Calculated properties

PET-OMat-S (machine-learned potential) predicts that MoCrC2 in P63/mmc (-3% biaxial strain in the (0001) plane, other dimensions held) has an energy relative to the unstrained cell of 42.28 meV/atom and a mean in-plane stress, positive in tension of -25.61 GPa.
GW (G₀W₀@PBE) gives layered hexagonal AlN in P63/mmc (+0.75% biaxial strain in the (10-10) plane) a calculated band gap of 4.64 eV. Measurements on unstrained AlN (2H, P63mc) find a band gap of 6.2 eV (300 K).
PBE0@PBE gives γ-indium(II) selenide in R3m (biaxial ε_∥ = -0.5%, (0001) plane) a calculated band gap of 1.24 eV. In experiments on unstrained InSe (γ, R3m), the band gap is 1.25 eV (single crystal, 298 K, PL peak energy, exfoliated multilayer flake about 20 nm thick, photoluminescence).
DFT-PBEsol predicts that AlLiO6Sn2 in R3 (biaxial ε_∥ = +2.4%, (0001) plane) has a lattice constant a of 5.320 Å, a lattice constant c of 13.41 Å, a density of 5.566 g/cm³, a mean distance to the nearest neighbour of 1.990 Å, a shortest distance from Li to its first shell of neighbours of 2.081 Å and a longest distance from Li to its first shell of neighbours of 2.081 Å.
PET-MAD-S 1.6+D3(BJ) (machine-learned potential) predicts that AlN4Sc2Y in P2/m has an energy of formation of -1.87 eV/atom.
DFT-PBEsol gives face-centered cubic titanium (uniaxial strain ∥ [110]: +1.6%) a calculated band gap of 0.00 eV. In experiments on unstrained Ti (P63/mmc), the band gap is 0 eV (a metal, no gap).
WC gives B2LuS6Sc in R-3 a mean electron mass of 1.02 m_e.
DFT-PBE predicts that an isolated sheet of bismuth(III) telluride has an ionization energy of 5.44 eV.